Calculated properties

At the GGA-PBEsol level, cubic K$_3$Bi (Fm$\bar{3}$m, no. 225) shows a volume of 39 Å³ per atom. In the lab, K3Bi (P63/mmc) shows a volume of 45.17 Å³/atom (diffraction).